compound	symmetry	system	method	remark	volume [Å³ per atom]	measured
Ta2W2Cu	I4/mmm, No. 139	-	SOGGA11	-	16.5	-
BaIrSnO6	P312, No. 149	-	HSEsol	not the ground state	15.3	-
B2 ScRu	Pm-3m	-	DFT-LDA	-	15.5	volume 16.43 Å³/atom (diffraction)
antiperovskite Sc3AlC	-	-	PET-MAD-S 1.6 (machine-learned potential)	-	18.2	-
V2CN	P-6m2, No. 187	-	HSE06 hybrid DFT	-	9.9	-
ZnO	P42/mnm	-	r2SCAN meta-GGA	-	12.4	ZnO (P63mc): volume 11.90 Å³/atom (293 K, diffraction)
ordered Cd0.25Hg0.25Zn0.5Te	Cm, No. 8	-	HSE06 hybrid DFT	-	32.0	-
SrH2PbO2Cl2	Cm	-	PBEsol+D3(BJ)	-	16.2	-
CuAu-ordered GaP0.5As0.5	-	-	DFT (PBEsol)	-	21.4	-
Mg2Cd2SSe3	P3m1	+1% biaxial strain in the (11-20) plane	DFT-LDA	-	26.1	-
Ta2RuCN2	Pm, No. 6	-	r2SCAN+SOC	-	11.5	-
ordered HfIn0.5Ga0.5	P4/mmm, No. 123	-	HSE06 hybrid DFT	-	19.9	-
YTiIrZn	F-43m	-	LAK	-	18.7	-
bismuthinite (bismuth(III) sulfide)	Pnma, No. 62	-2.4% uniaxial strain along [001]	optB88-vdW	-	25.2	unstrained Bi2S3 (Pnma): volume 25.35 Å³/atom (diffraction)
Cd2ZnSeSTe	C2, No. 5	-	r2SCAN meta-GGA	-	27.5	-
MgZr2In	Fm-3m, No. 225	-	DFT-LDA	-	20.6	-
Zn3STe2	Imm2, No. 44	-	r2SCAN+rVV10	-	24.9	-
Hf2O	Pnnm, No. 58	-	r2SCAN+SOC	-	15.2	-
Ag3SbO4	P-43n	-	r2SCAN meta-GGA	-	15.4	-
ordered LiGaSe1.5Te0.5	C2, No. 5	-	PET-MAD-S 1.6 (machine-learned potential)	-	24.9	-
SrSnO3 (strontium stannate)	R-3c, No. 167	-	DFT (PBEsol)	-	13.2	SrSnO3 (Pnma): volume 13.13 Å³/atom (diffraction)
FeSi2	P4/mmm	+1% uniaxial strain along [001]	vdW-DF3-opt1	-	12.4	unstrained FeSi2 (P4/mmm): volume 12.88 Å³/atom (diffraction)
Ir3Ga2Al	P4/mmm	-	SevenNet-0 (machine-learned potential)	-	14.2	-
W2Se3Te	P3m1	-3% biaxial strain in the (0001) plane	rVV10	-	21.6	-